| Compound | Symmetry | Case | Theory | Remark | Result | observed |
|---|---|---|---|---|---|---|
| Ir3NiSi2 | I-42d | - | PBEsol | - | formation enthalpy -0.5 eV per atom | - |
| MgN₂Ti | Pnma | - | r2SCAN | - | formation enthalpy -1.6 eV per atom | - |
| Al₆LaMn | P4/mmm | (100)-layered antiferromagnetic order | MS-B86bl | - | density of states N(E) averaged over approximately E_F ± 0.4 eV 0.443 states/eV per atom; largest atomic spin magnetic moment 2.662 Bohr magnetons | - |
| Nb4Pd3 | P6/mmm | - | PET-MAD-S 1.6 (machine-learned potential) | - | formation enthalpy -0.2 eV per atom | - |
| BePb₃SSe₃ | Cm | - | MACE-MPA-0 (machine-learned potential) | - | lowest Γ-point phonon frequency excluding acoustic modes (imaginary reported as negative) 35.07 1/cm | - |
| AgAuIn₂ | P3m1 | at a pressure of 4 GPa | PBEsol | doubtful | avg. Fermi velocity v_F 9.706 10⁵ m/s | - |
| AsCu₃S₄ | I4̄2m | biaxially strained by -1.2% in the (100) plane | PBEsol | - | density of states N(E) averaged over approximately E_F ± 0.2 eV 0.157 states/eV per atom; E(ε) − E(0) 1.619 meV atom⁻¹; mean in-plane normal stress in the tension-positive convention -1.157 GPa | - |
| C₂₄H₁₂Cl₄N₄O₂S₈ | P1̄ | at a pressure of 1 GPa | rVV10 | - | lowest Γ-point phonon frequency excluding acoustic modes (imaginary reported as negative) 42.43 1/cm | - |
| LuSc2ZnN | P4/mmm | - | PBEsol | - | crystal density 6.558 g/cm3; average nearest-neighbor distance 2.385 Å; lattice parameter a 4.367 Å; unit cell dimension c 4.571 Å; ⟨d_NN⟩ (Lu site, 2-fold coordination) 2.286 Å | - |
| AlGaS₂Te | Pmm2 | strained +1.5% in shear between [100] and [001] | SCAN0 | - | calculated minimum vertical band gap 4.195 eV | - |
| HgSeTeZn | Pmn2₁ | +0.5% [100] uniaxial strain | r2SCAN | - | longest Hg bond length in the first coordination shell 2.815 Å; average strain perpendicular to the loading direction -0.160 % | - |
| Nb₃Si₂Sn₂Ti | P3̄m1 | P3̄m1 ordering, 5% unlike pairs | SCAN | doubtful: it includes the strain energy of another functional's geometry | energy per atom referenced to the P3m1 atomic arrangement -0.817 meV atom⁻¹ | - |
| BLiMgN₂ | I4̄m2 | - | PBEsol | - | electron band mass 0.48 mₑ | - |
| C₂₀H₁₄S₂ | P2₁/c | - | rVV10 | - | electron band mass 2.15 mₑ | - |
| Mg2Sc2O5 | P63/mmc | - | r2SCAN | - | lattice parameter a 3.358 Å; unit cell dimension c 22.56 Å; crystal density 3.293 g/cm3; average nearest-neighbor distance 1.995 Å | - |
| Ag₆Au₂Bi | Immm | strained +0.75% in shear between [100] and [001] | HSE06 | doubtful | density of states N(E) averaged over approximately E_F ± 0.2 eV 0.219 states/eV per atom | - |
| Cu2HgSnTe4 | C2 | - | HSE06 | - | cell volume per atom 30 Å^3/atom | - |
| AgCuNiSn | Pmmm | lattice fixed to that of AgCuPdSn | PBEsol | - | net magnetization 0.0 μB/atom | - |
| SnTe | P63/mmc | - | HSE12s | - | density of states N(E) averaged over approximately E_F ± 0.2 eV 0.109 states/eV per atom | - |
| CuAlSTe | I212121 | - | PET-OMat-S (machine-learned potential) | - | G_VRH 27.54 GPa; Hill-averaged Young's modulus 71.73 GPa; Poisson's ratio ν_H in the Hill approximation 0.302; polycrystalline P-wave velocity 4.640 km/s; isotropic aggregate V_S 2.471 km/s; Debye temperature from elastic constants 288.9 K | - |
| NpBr₃ (neptunium tribromide) | P6₃/m | - | HSE06 | - | cell volume per atom 30 Å^3/atom | volume = 29.73 Å³/atom (diffraction) |
| Ti2Cu3 | P4/nmm | +3.6% biaxial strain in the (001) plane, other dimensions held | r2SCAN | doubtful | E(ε) − E(0) 33.39 meV atom⁻¹ | - |
| CuMnZr₂ | Immm | biaxially strained by +3% in the (001) plane | LDA | - | density of states N(E) averaged over approximately E_F ± 0.4 eV 0.989 states/eV per atom | - |
| BaBiO₃ (barium bismuthate) | Pm3̄m | at a pressure of 2 GPa | LDA | - | density of states N(E) averaged over approximately E_F ± 0.2 eV 0.153 states/eV per atom; G_VRH 67.46 GPa; Hill-averaged Young's modulus 173.3 GPa; stiffness matrix element C11 273.9 GPa; stiffness matrix element C12 64.20 GPa; stiffness matrix element C44 49.84 GPa | - |
| MgWO₄ (magnesium tungsten oxide) | I4₁/a | - | r2SCAN | doubtful: the cell is unstable against strain in DFT | stiffness matrix element C11 161.8 GPa; stiffness matrix element C12 113.8 GPa; stiffness matrix element C13 81.74 GPa; stiffness matrix element C33 122.2 GPa; stiffness matrix element C44 5.85 GPa | - |
| Al₂GeSe | I4̄2d | -2.4% equibiaxial strain in (001), other strain components zero | optB88-vdW | - | calculated minimum vertical band gap 1.609 eV | - |
| AlO₂SY | P4mm | - | r2SCAN | - | electron band mass 0.49 mₑ | - |
| CO₂ (carbon dioxide) | Pbcn | - | optB86b-vdW | without LO-TO splitting | maximum zone-center phonon frequency (no LO-TO splitting) 2360 1/cm | CO2 (alpha-CO2 (cubic), Pa-3): highest zone-centre phonon = 2344 cm⁻¹ (film, 65 K, infrared transmission spectroscopy) |
| NdRh6Ge4 | P-6m2 | at 4 GPa | r2SCAN | - | optical reflectivity at a wavelength of 589 nm 52.85 %; refractive index n (λ = 589 nm) 3.398; optical constant k at λ = 589 nm 3.079; refractive index n (λ = 193 nm) 1.833; optical constant k at λ = 193 nm 1.980 | - |
| AsCoO₄ | P2/m | - | vdW-DF2 | - | hole conductivity effective mass (directional harmonic mean) 3.133 mₑ | - |
| Co₂LaZn₂ | I4/mmm | - | r2SCAN | - | stiffness matrix element C33 164.3 GPa; stiffness matrix element C44 40.65 GPa; Poisson's ratio ν_H in the Hill approximation 0.359; polycrystalline P-wave velocity 4.365 km/s; isotropic aggregate V_S 2.050 km/s; Debye temperature from elastic constants 268.8 K | - |
| Sc2Bi4O9 | C2/m | - | vdW-DF-C09 | - | calculated minimum vertical band gap 1.627 eV | - |